We ran mBJ on MnSnSr2O6 [P-3m1] (remark: not the ground state) and found that its largest local magnetic moment (spin contribution) is 2.701 μ_B.
We ran hybrid DFT (HSE06) on GaAlN2 [P3m1] and found that its computed band-gap energy is 4.01 eV.
When MgZn3O4 [Amm2] (-3.6% biaxial strain in the (010) plane, other dimensions held) is calculated with PET-MAD-S 1.6 (machine-learned potential), the energy relative to the unstrained structure is 33.83 meV atom⁻¹ and the ⟨σ∥⟩ (tension positive) is -13.26 GPa.
When HZO (HfZrO4) [P2_1] is calculated with DFT (PBEsol), the shortest distance between zirconium and a neighbouring atom is 2.046 Å.
When GaAgOS [Pmm2] is calculated with PW91, the density of states within about 0.2 eV of the Fermi energy is 0.126 states/eV per atom.
When MgSnO2 [P4/nmm] is calculated with SevenNet-l3i5 (machine-learned potential) (remark: doubtful: it includes the strain energy of another functional's geometry), the enthalpy of formation is -1.77 eV/atom.
We ran DFT (PBEsol) on CaPbHfTiO6 [Pm] (at 3 GPa) (remark: doubtful: the cells may differ in a second way, such as a distortion that only some of them made, so their differences needn't come from the stated change) and found that its computed minimum direct band gap is 2.870 eV.
When WInAl5O12 [P1] (biaxial ε∥ = +0.5%, (001) plane) is calculated with PET-OMat-S (machine-learned potential), the mean atomic volume is 10.0 Å3/atom.
We ran PW91 on PbBeAs2 [R3m] (ε_[11-20] = -1.2%, uniaxial) and found that its density of states within about 0.2 eV of the Fermi energy is 0.128 states/eV per atom.
We ran DFT-LDA on SnPbSe2 [R-3m] and found that its wavenumber of the lowest-lying optical phonon at the Brillouin zone centre (negative if imaginary) is 44.46 cm^-1.
When a free-standing 2D crystal of gallium selenide (GaSe) (uniaxial strain εxx = -0.8%, x ∥ shortest lattice vector) is calculated with DFT (PBEsol), the wavenumber of the lowest-lying optical phonon at the Brillouin zone centre (negative if imaginary) is 53.31 cm^-1.
When L12 Cu3Pd is calculated with CHGNet 0.3.0 (machine-learned potential), the compression modulus is 142 GPa.
When InAg [P-6m2] is calculated with DFT (PBEsol), the mean atomic volume is 19.9 Å3/atom.
When TaNbP4 [Cm] (+2.4% uniaxial strain along [100]) is calculated with DFT (PBEsol), the longest Nb–X distance (X = first-shell neighbor) is 3.236 Å and the average lateral strain is -0.516 %.
When a free-standing 2D crystal of Zn3GeSe4 is calculated with SevenNet-0 (machine-learned potential), the enthalpy of formation is -0.23 eV/atom.
When Al2AsSb [Pmn2_1] (ε_[010] = -1.5%, uniaxial) is calculated with DFT (PBEsol), the a-axis lattice constant is 4.193 Å, the b-axis length is 8.273 Å, the cell parameter along the c axis is 5.939 Å, the ρ is 4.040 g/cm3, the mean NN distance is 2.502 Å and the min. Sb–1NN distance is 2.634 Å.
When B1 zinc oxide (initialized in the C2/c phase) is calculated with DFT (PBE), the enthalpy of formation is -1.27 eV/atom. As measured, ZnO (zincite, P63mc) has a formation enthalpy of -348.3 kJ/mol (298 K).
When Sr2ScNbO6 [I4/m] (+3% uniaxial strain along [100]) is calculated with WC, the energy relative to the unstrained structure is 7.639 meV atom⁻¹ and the axial stress under uniaxial loading (tensile positive) is 6.242 GPa.
When AlB7N6P2 [Pm] is calculated with PBEsol+D3(BJ), the computed band-gap energy is 0.00 eV.
When NiLa2SiO6 [P4/mmm] is calculated with DFT (PBE) (remark: not the ground state), the net magnetic moment μ is 0.05 μB/atom.
We ran DFT (PBE) on InAl3 [Pm-3m] ((111) in-plane biaxial strain of +1.5%, no out-of-plane cell relaxation) (remark: doubtful) and found that its energy relative to the unstrained structure is 3.659 meV atom⁻¹.
When Rh3PtNi2Al6 [P4mm] (-1.5% biaxial strain in the (001) plane) is calculated with DFT (PBEsol), the density of states within about 0.4 eV of the Fermi energy is 0.372 states/eV per atom, the energy relative to the unstrained structure is 1.949 meV atom⁻¹ and the ⟨σ∥⟩ (tension positive) is -1.851 GPa.
When Hf2TaC2Si [P3m1] is calculated with PET-OMat-S (machine-learned potential), the elastic stiffness c44 is 145.4 GPa, the ν_VRH is 0.247, the longitudinal acoustic velocity (polycrystalline average) is 5.580 km/s, the polycrystalline shear wave velocity is 3.236 km/s and the θD^el is 443.4 K.
We ran WC on copper chromite (CuCr2O4) [Fd-3m] and found that its largest local magnetic moment (spin contribution) is 2.533 μ_B. As measured, CuCr2O4 (Fddd) has an ordered moment of 2.61 μB (for Cr, 2 K, neutron powder diffraction).